| Compound | Symmetry | Case | Method | Remark | Result | expt. |
|---|---|---|---|---|---|---|
| KCN (potassium cyanide) | Pmmn | - | diffusion Monte Carlo on cohesion (with LDA's fixed nodes, against r²SCAN) | - | cohesive energy correction ΔE_coh from diffusion quantum Monte Carlo 0.06 eV per atom | - |
| ordered Sn₀.₅Ge₀.₂₅Si₀.₂₅ | P3 | - | r2SCAN | - | average volume per atom 28.0 A^3/atom | - |
| IrTaO5 | P21/c | - | r²SCAN+rVV10 | - | ρ_calc 9.64 g/cm3; E_compound − E_competing phases 68 meV per atom; E_coh per atom 6.24 eV per atom; electronic DOS g(EF) 0.25 per eV per atom | - |
| W₆Ge | Pmmm | - | r2SCAN | - | ΔEf 0.18 eV per atom | - |
| MoMn3As3 | Cmcm | - | r²SCAN+rVV10 | - | ΔEf -0.33 eV per atom | - |
| Y₂AgCuO₄ | C2/m | - | r2SCAN | - | ρ_calc 5.41 g/cm3; E_compound − E_competing phases 87 meV per atom; E_coh per atom 5.82 eV per atom | - |
| (121)-oriented Mg₂TiNbO₅N surface | P1 | - | r2SCAN | - | specific surface energy 1.19 J m-2 | - |
| Be₂SiON₂ | Pmc2₁ | - | r2SCAN | - | elastic shear modulus 177 GPa; elastic modulus 423 GPa | - |
| NiIn₂Te₄ | R3̄m | - | r²SCAN+rVV10 | - | compression modulus 29 GPa | - |
| Sc2WTe5 | P-1 | - | r²SCAN+rVV10 | - | average volume per atom 28.6 A^3/atom | - |
| Ba₂Ge | P6̄2m | - | r2SCAN | - | average volume per atom 38.7 A^3/atom | Ba2Ge (Pnma): volume 38.42 Å³/atom (diffraction) |
| TiMo₄Ga₂ | Pmm2 | - | r2SCAN | - | ΔEf -0.26 eV per atom | - |
| Sr3YCu8O16 | P-4 | (120) surface | r2SCAN | - | specific surface energy 1.16 J m-2 | - |
| HfSiF₈ | P4₂/m | - | r²SCAN+rVV10 | - | ΔEf -3.69 eV per atom | - |
| Ag₂CuF₆ | Pnnn | - | r2SCAN | - | ΔEf -1.46 eV per atom | - |
| Zr₆AlGe | P1̄ | - | r2SCAN | - | average volume per atom 21.2 A^3/atom | - |
| K₄FeTe₃ | P1 | - | HSE06 | the magnetic order is undecided | total magnetic moment per atom 0.25 μ_B/atom | - |
| TiCo2Be | Fm-3m | - | PBEsol | - | total magnetic moment per atom 0.00 μ_B/atom | - |
| CaLaNi₁₀ | P6/mmm | - | r2SCAN | - | elastic shear modulus 67 GPa; elastic modulus 173 GPa | - |
| MoAgSi₂ | C2/m | - | r2SCAN | - | ΔEf -0.11 eV per atom | - |
| Nb₃CrMn₂AlSi₂ | Amm2 | - | r2SCAN | - | maximum atomic magnetic moment μ_max 3.24 Bohr magnetons; magnetisation μ0M 0.68 T; Fermi-level spin polarization magnitude 43 %; ferromagnetic stabilization energy relative to the lowest competing magnetic order 56 meV per magnetic atom | - |
| ZnWN₂ | P3m1 | - | r2SCAN | - | average volume per atom 10.2 A^3/atom | - |
| Nb₆Mo₂CN | Fm3̄m | - | r2SCAN | - | total magnetic moment per atom 0.00 μ_B/atom | - |
| YCr2Si2 | I4/mmm | j: 0.73, double counting: fixed, bands: r2scan, kelvin: 600 | r²SCAN+DMFT at 600 K with J = 0.73 eV and a fixed double counting, paramagnetic | - | DMFT gap in the paramagnetic phase 0.0 eV; maximum single-axis long-lived local moment of the paramagnetic phase from DMFT 1.68 Bohr magnetons; largest equal-time local moment along one axis in DMFT 2.58 Bohr magnetons | - |